We ran DFT-r2SCAN on Ba3SrLu2Bi2O12 (P-4m2, tetragonal) and found that its crystal density is 7.89 g/cc, its signed distance to the hull of all other phases (positive above) is 22 meV per atom and its cohesive energy per atom is 5.41 eV/atom.

We ran DFT-r2SCAN on Cr3N2 (R-3c, rhombohedral) (remark: the magnetic order is undecided) and found that its maximum magnetic moment on an individual atom is 2.08 Bohr magnetons, its saturation magnetization is 0.50 T, its magnitude of the spin polarization at the Fermi level is 66 % and its energy gain of the FM state over the most stable alternative spin configuration is -182 meV per magnetic atom.

We ran r2SCAN+rVV10 on BiSbTeSe2 (R3m, rhombohedral) and found that its crystal density is 6.83 g/cc, its signed distance to the hull of all other phases (positive above) is -3 meV per atom and its cohesive energy per atom is 2.97 eV/atom.

When K5(CN2)3 (Im-3m, cubic) is calculated with DFT-r2SCAN, the net spin moment is 0.1 Bohr magnetons per atom.

When Ca3SnSe4 (P4/mmm, tetragonal) is calculated with AMSET without the carriers' screening of phonons (r2SCAN's bands fitted to HSE06's, with spin-orbit coupling), the n-type carrier mobility at 600 K computed with AMSET is 45 cm2/V·s, the peak n-type thermoelectric power factor S²σ at 600 K from AMSET is 6.2 μW/(cm K²), the thermoelectric power from AMSET for 10¹⁹ electrons/cm³ at 600 K is -265 μV/K, the peak n-type ZT at 600 K with an assumed lattice thermal conductivity is 0.31, the AMSET electron mobility along the second-best axis at 600 K is 67 cm2/V·s and the 1/τ_POP (electrons, pure crystal, 600 K) is 234.0 per ps.

We ran DFT-r2SCAN on CoNbO4 (C2/m, monoclinic) and found that its atomic volume is 12 Å³/atom. In experiments on it, the volume is 11.76 Å³/atom (diffraction).

When LaNbSi (P4/nmm, tetragonal) is calculated with r2SCAN, for the best-conducting or the mean polarisation (remark: above a zero of ε1 at 1.06 eV that is too damped to count), the lowest plasmon energy (best-conducting or mean polarization) is 14.88 eV.

We ran DFT-r2SCAN on the (111) surface of Ti5Si4 (P41212) and found that its γ_surf is 2.2 J m-2.